Computed values

Calculations on zinc diarsenide (ZnAs$_2$) [P2$_1$/c, No. 14] with HSEsol yield a lattice parameter along the a axis of 9.208 angstrom, a length of lattice vector b of 7.658 angstrom, a lattice parameter c of 7.966 angstrom and a unit cell parameter beta of 102.48 deg. In experiments on it, a = 9.287, b = 7.691, c = 8.01 Å (X-ray diffraction, on the paper's own axes).

With revPBE+D3, we obtain for EuGe2-type strontium digermanide a lattice parameter along the a axis of 4.110 angstrom and a lattice parameter c of 5.064 angstrom. In experiments on SrGe2 (P-3m1), a = 4.104, c = 5.165 Å (experimental value quoted from Evers et al.).

Calculations on pyrochlore yttrium dititanate [Fd$\bar{3}$m, No. 227] with r2SCAN yield a lattice parameter along the a axis of 10.098 angstrom. In the lab, it shows a = 10.095 Å (pyrochlore, X-ray diffraction).

Calculations on LiSrBO3 [P21/c] with PBE+D3 yield a lattice parameter along the a axis of 6.485 angstrom, a length of lattice vector b of 6.685 angstrom, a lattice parameter c of 7.701 angstrom and a unit cell parameter beta of 122.78 deg. When LiSrBO3 (P21/c) is measured, a = 6.476, b = 6.684 Å (diffraction, on the paper's own axes).

With SCAN, we obtain for cristobalite-type boron phosphate a lattice parameter along the a axis of 4.344 angstrom and a lattice parameter c of 6.644 angstrom. Experiment gives BPO4 (I-4) a = 4.341, c = 6.653 Å (H0_7).

Calculations on Sc2Al [P63/mmc] with BLYP yield a lattice parameter along the a axis of 4.929 angstrom and a lattice parameter c of 6.227 angstrom. In experiments on it, a = 4.888, c = 6.166 Å (Ni2In type, powder, X-ray diffraction).

With optB88-vdW, we obtain for Ba$_2$ZnV$_2$O$_8$ [P2$_1$/c, No. 14] a lattice parameter along the a axis of 7.914 angstrom, a length of lattice vector b of 16.199 angstrom, a lattice parameter c of 6.192 angstrom and a unit cell parameter beta of 90.40 deg.

Calculations on CaZn2P2 [P-3m1] with optB86b-vdW yield a lattice parameter along the a axis of 4.015 angstrom and a lattice parameter c of 6.764 angstrom. When it is measured, a = 4.038, c = 6.836 Å (diffraction).

With revPBE+D3, we obtain for Sr2Co2O5 [Ima2] a lattice parameter along the a axis of 16.261 angstrom, a length of lattice vector b of 5.413 angstrom and a lattice parameter c of 5.339 angstrom. Measurements on Sr2Co2O5 (Ima2) find a = 15.778, b = 5.574, c = 5.47 Å (diffraction, on the paper's own axes).

With MS2, we obtain for wurtzite cadmium selenide [P6$_3$mc, No. 186] a lattice parameter along the a axis of 4.322 angstrom and a lattice parameter c of 7.049 angstrom. Experimentally, it has a = 4.309, c = 7.021 Å (hexagonal).

With LDA, we obtain for A15 Ti$_3$Au a lattice parameter along the a axis of 4.989 angstrom. Experiment gives it a = 5.096 Å (diffraction).

With revPBE, we obtain for La3S4 [I-43d] a lattice parameter along the a axis of 8.807 angstrom. As measured, it has a = 8.748 Å (Th3P4 type).

With LAK, we obtain for indium(I) iodide (InI) [Cmcm, No. 63] a lattice parameter along the a axis of 4.978 angstrom, a length of lattice vector b of 13.592 angstrom and a lattice parameter c of 5.164 angstrom. Experiment gives it a = 4.763, b = 12.781, c = 4.909 Å (diffraction, on the paper's own axes).

Calculations on Cs$_5$P$_5$Se$_{12}$ [P$\bar{4}$, No. 81] with r2SCAN-L yield a lattice parameter along the a axis of 14.139 angstrom and a lattice parameter c of 7.607 angstrom. Measurements on it find a = 13.968, c = 7.546 Å (292 K, diffraction).

With revPBE+D3, we obtain for Cr2(SO4)3 [R-3] (remark: D3 may have made this false) a lattice parameter along the a axis of 8.215 angstrom and a lattice parameter c of 22.297 angstrom. As measured, it has a = 8.132, c = 21.943 Å (hexagonal).

Calculations on BaTiSi3O9 [P-6c2] with r2SCANh yield a lattice parameter along the a axis of 6.638 angstrom and a lattice parameter c of 9.770 angstrom. When BaTiSi3O9 (P-6c2) is measured, a = 6.6, c = 9.71 Å (benitoite).

With r2SCAN+D3, we obtain for braunite (Mn$_7$SiO$_{12}$) (remark: D3 may have made this false) a lattice parameter along the a axis of 9.466 angstrom and a lattice parameter c of 18.697 angstrom. In experiments on it, a = 9.408, c = 18.668 Å (braunite).

Calculations on potassium niobate (KNbO$_3$) [Pm$\bar{3}$m, No. 221] with BEEF-vdW yield a lattice parameter along the a axis of 4.040 angstrom. In the lab, it shows a = 4.021 Å (cubic perovskite, cubic phase, above Curie temperature).

Calculations on pyrope (Mg$_3$Al$_2$Si$_3$O$_{12}$) with r2SCAN+rVV10 yield a lattice parameter along the a axis of 11.423 angstrom. In experiments on it, a = 11.459 Å (pyrope).

With PBE+D3, we obtain for Ba2GdNbO6 [I4/m] a lattice parameter along the a axis of 5.977 angstrom and a lattice parameter c of 8.569 angstrom. In the lab, it shows a = 5.999, c = 8.52 Å (diffraction).

Calculations on InSb$_2$S$_4$Cl [C2/m, No. 12] with HSEsol yield a lattice parameter along the a axis of 19.947 angstrom, a length of lattice vector b of 3.818 angstrom, a lattice parameter c of 11.542 angstrom and a unit cell parameter beta of 119.11 deg. Measurements on InSb2S4Cl (C2/m) find a = 19.877, b = 3.852, c = 11.484 Å (293 K, X-ray diffraction, on the paper's own axes).

With r2SCANh, we obtain for SrCu$_2$O$_2$ [I4$_1$/amd, No. 141] a lattice parameter along the a axis of 5.450 angstrom and a lattice parameter c of 9.796 angstrom. Experiment gives SrCu2O2 (I41/amd) a = 5.48, c = 9.82 Å.

Calculations on Sc$_5$Sn$_3$ [P6$_3$/mcm, No. 193] with r2SCAN0 yield a lattice parameter along the a axis of 8.389 angstrom and a lattice parameter c of 6.088 angstrom. In experiments on Sc5Sn3 (P63/mcm), a = 8.35, c = 6.055 Å (diffraction).

Calculations on Ba2YCu4O8 [Cmmm] with PBE0 yield a lattice parameter along the a axis of 3.843 angstrom, a length of lattice vector b of 27.441 angstrom and a lattice parameter c of 3.864 angstrom. In experiments on it, a = 3.869 Å (powder XRD, on the paper's own axes).